Computed values

Q: What does DFT-PBEsol give for chalcopyrite AgInSe2 (space group I-42d)?
A: The volume is 27.3 Å³ per atom.
Experiment gives it a volume of 27.00 Å³/atom (diffraction).

Task: estimate the EAM (force field) result for intermetallic FePtPdNi (space group Pmmm) ([010] axis strained uniaxially by +1%).
Answer: volume 12.9 Å³ per atom

Q: What does DFT-PBE give for Sc$_{2}$GaAl$_{3}$N$_{6}$ (scandium gallium aluminum nitride) (space group P$\bar{1}$)?
A: The volume is 9.8 Å³ per atom.

Task: estimate the LAK result for ordered LiI$_{0.5}$Br$_{0.5}$ (space group P4/mmm).
Answer: volume 25.0 Å³ per atom

Task: estimate the DFT-r2SCAN result for B1 zirconium nitride.
Answer: volume 12.1 Å³ per atom
Experiment gives it a volume of 11.99 Å³/atom (diffraction).

Q: What does rigid-ion Morse (force field) give for Ba$_{2}$ZrTiO$_{6}$ (barium zirconium titanium oxide) (space group P4/mmm) ([001] axis strained uniaxially by +0.8%)?
A: The volume is 13.9 Å³ per atom.

Task: estimate the MS2 result for alpha-tantalum.
Answer: volume 17.7 Å³ per atom
As measured, it has a volume of 18.01 Å³/atom (diffraction).

Task: estimate the DFT-PBE result for Al$_{3}$NSb$_{2}$ (space group I$\bar{4}$m2).
Answer: volume 21.6 Å³ per atom

Task: estimate the PET-OMat-S+D3(BJ) (machine-learned potential) result for ordered Hf$_{0.25}$Zr$_{0.75}$O$_{2}$ (space group P$\bar{4}$m2).
Answer: volume 11.2 Å³ per atom

Q: What does SevenNet-0 (machine-learned potential) give for CsRb$_{3}$I$_{2}$Br$_{2}$ (space group I4/mmm)?
A: The volume is 50.3 Å³ per atom.

Task: estimate the DFT (LDA) result for Al$_{2}$InGaO$_{6}$ (aluminum indium gallium oxide) (space group P$\bar{3}$m1).
Answer: volume 10.0 Å³ per atom

Q: What does DFT-PBEsol give for ordered Ga$_{0.5}$Al$_{0.5}$N (space group Pmn2$_{1}$)?
A: The volume is 10.9 Å³ per atom.